First-principles data

ferroelectric NaNO$_{2}$, under uniaxial strain of -1.6% in the [001] direction / PBEsol / volume: 13.1 Å³ per atom [experimental value: unstrained NaNO2 (Imm2): volume 13.83 Å³/atom (diffraction)]
MnNaH$_{3}$ (space group #221), (111)-plane biaxial strain: +0.75% / SevenNet-0 (machine-learned potential) (remark: not the ground state) / volume: 9.2 Å³ per atom
MgB$_{2}$TiO$_{6}$ (space group #148) / PBEsol / volume: 9.1 Å³ per atom
Ca2TiTaO6 (space group P4/mmm) / PBE / volume: 12.4 Å³ per atom